Computed values

Crystal, Symmetry, Functional, Result, lab value
Bi2O2S, Pnnm, r2SCAN, theoretical direct gap Eg^dir 1.64 eV, -
Eu2ScO3Cl, P4/nmm, PBE, magnetization M 2.00 μB/atom, -
La2Cu2O5, P2/c, r2SCAN, magnetization M 0.00 μB/atom, -
ZrRhBi, F-43m, r²SCAN+D4, atomic volume 21.7 Å³/atom, -
NbVNi2B2, Pmn21, r2SCAN, compression modulus 273 GPa, -
ZrAs, P63/mmc, r²SCAN+rVV10, atomic volume 20.8 Å³/atom, -
C6H4O4S2, P1, r²SCAN+D4, heat of formation -0.47 eV per atom, -
Mg2Ti2NbN5, P63mc, r2SCAN, compression modulus 238 GPa, -
PbNiF6, R-3, PBE, magnetization M 0.00 μB/atom, -
Li2IrAuZn2, P-3m1, r2SCAN, shear modulus 30 GPa; E 82 GPa, -
KCrI3, Pnma, "r²SCAN fit to orders, mean field", Curie temperature TC in the mean-field approximation (energy-mapping method) 329 K, -
Ti2FeAu2, I4/mmm, r2SCAN, magnetization M 0.13 μB/atom, -
Hg3AlCl4, P-1, r²SCAN+D4, atomic volume 28.6 Å³/atom, -
rubidium ferrate(VI), Pnma, r2SCAN, ρ_calc 3.78 g/cc; E_compound − E_competing phases -138 meV per atom; cohesive energy Ec 4.07 eV per atom, -
kononovite (NaMg(SO4)F), -, HSE06, theoretical direct gap Eg^dir 7.78 eV; ρ_calc 2.90 g/cc; E_compound − E_competing phases -6 meV per atom, -
InGe3Te, P-3m1, r²SCAN+rVV10, magnetization M 0.00 μB/atom, -
Ca2Ge3O8, C2/m, HSE06, atomic volume 11.6 Å³/atom, -
RhPS, P213, DD-r²SCANH with spin-orbit coupling, theoretical energy band gap 2.01 eV, -
Y2Ir3PtGa4, P-4m2, PBE, atomic volume 18.4 Å³/atom, -
barium fluorozirconate, P63/m, r²SCAN+rVV10, atomic volume 18.1 Å³/atom, "BaZrF6 (Cmme): volume 15.02 Å³/atom (293 K, diffraction)"
YCuP, P63/mmc, r2SCAN, heat of formation -1.13 eV per atom, -
KFeSiO4, F-43m, r²SCAN+U+rVV10, heat of formation -2.34 eV per atom, -
Sr2MnMoO6, R-3, r2SCAN, heat of formation -2.68 eV per atom, -
chromium dichloride, Immm, r²SCAN+U+rVV10, magnetization M 0.00 μB/atom, -
vanadium(II) iodide, Fd-3m, HSE06, theoretical direct gap Eg^dir 3.54 eV, -
Mg2U2N5, Cmmm, PBE, ρ_calc 7.13 g/cc; cohesive energy Ec 5.67 eV per atom; DOS at the Fermi level 0.52 per eV per atom, -
Rh4Be3Si, Im-3m, r2SCAN, magnetization M 0.00 μB/atom, -
Li2V5F12, P312, PBE, atomic volume 11.9 Å³/atom, -
manganese(IV) selenite, P21/c, r2SCAN, atomic volume 13.9 Å³/atom, -
Y2Pd6B, Fm-3m, r2SCAN, magnetization M 0.00 μB/atom, -
TiMo2Sn, P42/mmc, r2SCAN, ρ_calc 8.89 g/cc; E_compound − E_competing phases 36 meV per atom; cohesive energy Ec 4.95 eV per atom; DOS at the Fermi level 0.52 per eV per atom, -
CuCrF6, R-3, r²SCAN+U, theoretical direct gap Eg^dir 0.66 eV, -